Calculated properties

A (100) film of BeCN2 (about 9 Å thick (on the ordered crystal's own axes)) was studied in WC, where its valence band maximum below the vacuum level equals 5.93 eV. A neutral Pt vacancy in WPt4Cu3 in C2/m (32-atom cell, from the pure elements) was studied in PET-MAD-S 1.6 (machine-learned potential), where its E<sub>form</sub> equals 2.19 eV. Within PET-OMat-S (machine-learned potential), orthorhombic Au<sub>3</sub>TaSe<sub>2</sub>S<sub>2</sub> in Cmm2, no. 35 is found to have a shear modulus (VRH average) of 16.21 GPa, a VRH Young's modulus of 41.43 GPa, a highest Gamma-point phonon wavenumber of the calculated cell of 365.6 cm-1, a mixing enthalpy with respect to P-43m Au<sub>3</sub>TaSe<sub>4</sub> and P-43m Au<sub>3</sub>TaS<sub>4</sub> of -0.607 meV/atom, a polycrystalline Poisson's ratio ν (Hill average) of 0.277 and an aggregate compressional wave velocity V<sub>P</sub> of 2.698 km/s. Ca4IrO6 in R-3c was studied in r2SCAN+D3(BJ)-ATM, where its maximum site-projected spin moment equals 0.508 Bohr magnetons. Experimentally, it has an ordered moment of 0.42 μB (for Ir, 4 K, neutron powder diffraction). Within r2SCAN+D3(BJ), a neutral Cl<sub>Pb</sub> center in trigonal La<sub>2</sub>PbCl<sub>2</sub> in P-3m1, no. 164 (30-atom simulation cell) is found to have an average outward breathing displacement of the defect's nearest neighbours of 0.275 Å and a largest displacement of a host atom of 0.301 Å. A Cd<sub>Pt</sub> center in L12 PtCu<sub>3</sub> (substituted fraction x = 1/8) was studied in r2SCAN, where its lattice parameter a equals 3.694 Å, its mean dopant–neighbour distance over the 12 closest atoms equals 2.644 Å and its atomic volume change ΔΩ/Ω<sub>0</sub> equals 0.893 %. rhombohedral Sc<sub>4</sub>Pd<sub>2</sub>NiZn in R-3m, no. 166 was studied in HSE06, where its average DOS within approximately ±0.2 eV of the Fermi level equals 0.583 states/eV per atom. Within r2SCAN+rVV10+SOC, a Hf<sub>Ti</sub> center (12-fold site) in trigonal Ti<sub>6</sub>MnP<sub>2</sub> in P31m, no. 157 (substituted fraction x = 1/18) (remark: doubtful: it includes the strain energy of another functional's geometry) is found to have a substitution energy of 0.30 eV. Within r2SCANh, NaLiPbGeCl6 in R3 is found to have a calculated bandgap of 4.25 eV. tetragonal BaNbRhAs<sub>2</sub> in I-4m2, no. 119 was studied in MACE-MPA-0 (machine-learned potential), where its elastic modulus C<sub>44</sub> equals 26.32 GPa, its polycrystalline Poisson's ratio ν (Hill average) equals 0.350, its aggregate compressional wave velocity V<sub>P</sub> equals 4.111 km/s, its transverse wave speed c<sub>T</sub> in a polycrystalline solid equals 1.976 km/s and its Debye characteristic temperature from elastic data equals 231.3 K. Within HSEsol, the (110) tetragonal Fe<sub>2</sub>Pt<sub>3</sub>Ni surface in P4/mmm, no. 123 (slab thickness = 3.8 Å) (remark: doubtful: it includes the strain energy of another functional's geometry) is found to have a surface energy σ of 2.24 J m⁻². A neutral V<sub>Ag</sub> center in cubic Ag<sub>4</sub>BiSb in F-43m, no. 216 (24-atom supercell, referenced to the pure elements) was studied in TM (remark: doubtful: it includes the strain energy of another functional's geometry), where its E<sub>form</sub> equals 1.01 eV. Within PBEsol, the (110) tetragonal Ta<sub>2</sub>Ru surface in P4/mmm, no. 123 (slab thickness = 9.0 Å) is found to have a calculated bandgap of 0.00 eV. A Sb<sub>Ge</sub> center in tetragonal YTaGe in P4/nmm, no. 129 (substituted fraction x = 1/8) was studied in r2SCAN, where its lattice parameter a equals 4.041 Å, its lattice parameter c equals 7.842 Å, its mean dopant–neighbour distance over the 9 closest atoms equals 2.980 Å and its atomic volume change ΔΩ/Ω<sub>0</sub> equals 1.284 %. the (010) orthorhombic Y<sub>2</sub>NiGe<sub>6</sub> surface in Amm2, no. 38 (slab thickness = 7.9 Å) was studied in optPBE-vdW (remark: doubtful: it includes the strain energy of another functional's geometry), where its surface energy σ equals 1.03 J m⁻². The (10-11) surface of Ta5Ni8 in R-3m (12.2 Å film) was studied in vdW-DF3-opt2, where its average DOS within approximately ±0.2 eV of the Fermi level equals 0.937 states/eV per atom.